First-principles data

- orthorhombic ScHf2Nb (space group Pmm2): SevenNet-0 (machine-learned potential) (remark: doubtful: it relaxed to a cell whose proportions differ from the given one's by over 8%) Voigt–Reuss–Hill shear modulus 12.57 GPa, Hill-averaged Young's modulus 36.12 GPa, isotropic Poisson ratio (VRH) 0.436, polycrystalline longitudinal sound velocity 3.427 km/s, polycrystalline transverse sound velocity 1.151 km/s, elastic-constant Debye temperature TD 139.9 K
- cubic CsMoF3 (space group Pm-3m): CHGNet 0.3.0 (machine-learned potential) Voigt–Reuss–Hill shear modulus 20.14 GPa, Hill-averaged Young's modulus 55.17 GPa, single-crystal elastic constant C11 95.14 GPa, single-crystal elastic constant C12 58.13 GPa, single-crystal elastic constant C44 21.31 GPa, isotropic Poisson ratio (VRH) 0.369
- rhombohedral bismuth antimonide (BiSb) (space group R3m): PBE Voigt–Reuss–Hill shear modulus 17.22 GPa, Hill-averaged Young's modulus 43.79 GPa, single-crystal elastic constant C11 77.94 GPa, single-crystal elastic constant C12 23.71 GPa, single-crystal elastic constant C13 19.80 GPa, single-crystal elastic constant C33 32.42 GPa
- R8 silicon: GFN1-xTB (tight binding) Voigt–Reuss–Hill shear modulus 43.42 GPa, Hill-averaged Young's modulus 108.5 GPa, energy difference ΔE relative to the diamond-type (A4) structure 177.4 meV per atom, isotropic Poisson ratio (VRH) 0.249, HV (empirical estimate) 6.557 GPa, polycrystalline longitudinal sound velocity 7.443 km/s; vs experimental value: Si (Fd-3m): shear modulus = 65.97 GPa (298 K), Young's modulus = 160 GPa (298 K), microindentation hardness = 1150 kgf/mm², or 11.28 GPa, longitudinal speed of sound = 8.929 km/s (298 K, quasi-isotropic); Si (phase not stated): Poisson's ratio = 0.22 (single crystal, listed for {111} silicon)
- rhombohedral Zn5Ga3 (space group R-3m): PET-OMAD-S (machine-learned potential) Voigt–Reuss–Hill shear modulus 18.98 GPa, Hill-averaged Young's modulus 52.30 GPa, isotropic Poisson ratio (VRH) 0.378, polycrystalline longitudinal sound velocity 3.681 km/s, polycrystalline transverse sound velocity 1.630 km/s, elastic-constant Debye temperature TD 219.3 K
- rock-salt lead(II) selenide: r2SCAN Voigt–Reuss–Hill shear modulus 29.57 GPa, Hill-averaged Young's modulus 74.52 GPa, single-crystal elastic constant C11 128.3 GPa, single-crystal elastic constant C12 13.48 GPa, single-crystal elastic constant C44 18.32 GPa; vs experimental value: shear modulus = 26.2 GPa (isotropic average of measured elastic constants), Young's modulus = 64.3 GPa (polycrystal, resonant ultrasound spectroscopy), C11 = 117.8 GPa (cubic, single crystal, 298 K), C12 = 19 GPa (cubic), C44 = 15.53 GPa (cubic, single crystal, 298 K)
- orthorhombic Li2PtO2 (space group Immm): PBEsol Voigt–Reuss–Hill shear modulus 46.18 GPa, Hill-averaged Young's modulus 119.9 GPa, isotropic Poisson ratio (VRH) 0.298, polycrystalline longitudinal sound velocity 4.561 km/s, polycrystalline transverse sound velocity 2.447 km/s
- trigonal HfZr2Ti3N6 (space group P3m1): SevenNet-0 (machine-learned potential) Voigt–Reuss–Hill shear modulus 109.8 GPa, Hill-averaged Young's modulus 289.8 GPa, single-crystal elastic constant C11 413.9 GPa, single-crystal elastic constant C12 190.7 GPa, single-crystal elastic constant C13 215.2 GPa, single-crystal elastic constant C33 345.0 GPa
- In3GaAs4 (space group P-43m): LDA (remark: doubtful) Voigt–Reuss–Hill shear modulus 21.66 GPa, Hill-averaged Young's modulus 58.33 GPa, single-crystal elastic constant C11 85.40 GPa, single-crystal elastic constant C12 52.42 GPa, single-crystal elastic constant C44 25.99 GPa, isotropic Poisson ratio (VRH) 0.347
- monoclinic NiPd (space group C2/m): PET-OMat-S (machine-learned potential) Voigt–Reuss–Hill shear modulus 56.96 GPa, Hill-averaged Young's modulus 154.4 GPa, isotropic Poisson ratio (VRH) 0.355, polycrystalline longitudinal sound velocity 4.937 km/s, polycrystalline transverse sound velocity 2.339 km/s, elastic-constant Debye temperature TD 331.8 K
- tetragonal Ga2AlSbAs2 (space group I-4m2): PBE Voigt–Reuss–Hill shear modulus 35.51 GPa, Hill-averaged Young's modulus 88.05 GPa, single-crystal elastic constant C11 111.1 GPa, single-crystal elastic constant C12 19.54 GPa, single-crystal elastic constant C13 39.57 GPa, single-crystal elastic constant C33 88.22 GPa
- trigonal Ti2Nb3CrN6 (space group P3m1): PET-OMat-S (machine-learned potential) Voigt–Reuss–Hill shear modulus 116.8 GPa, Hill-averaged Young's modulus 304.0 GPa, single-crystal elastic constant C11 418.6 GPa, single-crystal elastic constant C12 157.4 GPa, single-crystal elastic constant C13 196.8 GPa, single-crystal elastic constant C33 354.9 GPa
- orthorhombic Zr2CoAuIn (space group Cmmm): MACE-MPA-0 (machine-learned potential) Voigt–Reuss–Hill shear modulus 41.19 GPa, Hill-averaged Young's modulus 109.2 GPa
- Sn2Ge3Si3 (space group Cm): GFN1-xTB (tight binding) Voigt–Reuss–Hill shear modulus 29.49 GPa, Hill-averaged Young's modulus 77.33 GPa, isotropic Poisson ratio (VRH) 0.311, HV (empirical estimate) 4.453 GPa, polycrystalline longitudinal sound velocity 4.909 km/s, polycrystalline transverse sound velocity 2.570 km/s
- hexagonal Ta2Nb2ZrWN6 (space group P-6): PET-OMat-S (machine-learned potential) Voigt–Reuss–Hill shear modulus 157.9 GPa, Hill-averaged Young's modulus 398.9 GPa, single-crystal elastic constant C11 464.9 GPa, single-crystal elastic constant C12 207.9 GPa, single-crystal elastic constant C13 151.9 GPa, single-crystal elastic constant C33 570.0 GPa
- Ge3C (space group P63mc): PET-OMat-S (machine-learned potential) Voigt–Reuss–Hill shear modulus 42.13 GPa, Hill-averaged Young's modulus 107.9 GPa, single-crystal elastic constant C11 127.0 GPa, single-crystal elastic constant C12 51.19 GPa, single-crystal elastic constant C13 53.50 GPa, single-crystal elastic constant C33 175.3 GPa
- orthorhombic TaNb5P6 (space group Pmm2): PET-OMAD-S (machine-learned potential) Voigt–Reuss–Hill shear modulus 102.3 GPa, Hill-averaged Young's modulus 257.7 GPa
- monoclinic SnSi3O8 (space group C2): rigid-ion Morse (force field) Voigt–Reuss–Hill shear modulus 21.68 GPa, Hill-averaged Young's modulus 37.71 GPa, isotropic Poisson ratio (VRH) -0.130, polycrystalline longitudinal sound velocity 3.541 km/s, polycrystalline transverse sound velocity 2.644 km/s, elastic-constant Debye temperature TD 344.8 K
- zinc-blende SiGe (space group F-43m): GFN1-xTB (tight binding) Voigt–Reuss–Hill shear modulus 39.26 GPa, Hill-averaged Young's modulus 100.6 GPa, single-crystal elastic constant C11 114.6 GPa, single-crystal elastic constant C12 57.28 GPa, single-crystal elastic constant C44 48.46 GPa
- L12 Pd3Fe (space group Pm-3m): MACE-MPA-0 (machine-learned potential) Voigt–Reuss–Hill shear modulus 80.30 GPa, Hill-averaged Young's modulus 208.4 GPa, single-crystal elastic constant C11 237.5 GPa, single-crystal elastic constant C12 138.3 GPa, single-crystal elastic constant C44 110.9 GPa, isotropic Poisson ratio (VRH) 0.297; vs experimental value: C11 = 206 GPa (L12 ordered (Cu3Au type), 80 K), C44 = 90 GPa (L12 ordered (Cu3Au type), 80 K)
- cubic In3GaN4 (space group P-43m): PET-OMat-S (machine-learned potential) Voigt–Reuss–Hill shear modulus 65.73 GPa, Hill-averaged Young's modulus 168.4 GPa, single-crystal elastic constant C11 181.0 GPa, single-crystal elastic constant C12 101.8 GPa, single-crystal elastic constant C44 92.28 GPa, isotropic Poisson ratio (VRH) 0.281
- WO2 (space group P63/mmc): PET-MAD-S 1.6+D3(BJ) (machine-learned potential) Voigt–Reuss–Hill shear modulus 59.63 GPa, Hill-averaged Young's modulus 146.4 GPa, single-crystal elastic constant C11 463.3 GPa, single-crystal elastic constant C12 131.4 GPa, single-crystal elastic constant C13 1.73 GPa, single-crystal elastic constant C33 47.03 GPa
- monoclinic ScCu2InO4 (space group P2/m): MACE-MPA-0 (machine-learned potential) Voigt–Reuss–Hill shear modulus 34.83 GPa, Hill-averaged Young's modulus 95.24 GPa
- hexagonal indium(III) phosphide (InP) (space group P6_3/mmc): GFN1-xTB (tight binding) Voigt–Reuss–Hill shear modulus 41.90 GPa, Hill-averaged Young's modulus 109.1 GPa, energy relative to zinc blende 108.4 meV per atom; vs experimental value: InP (F-43m): shear modulus = 34 GPa, Young's modulus = 89 GPa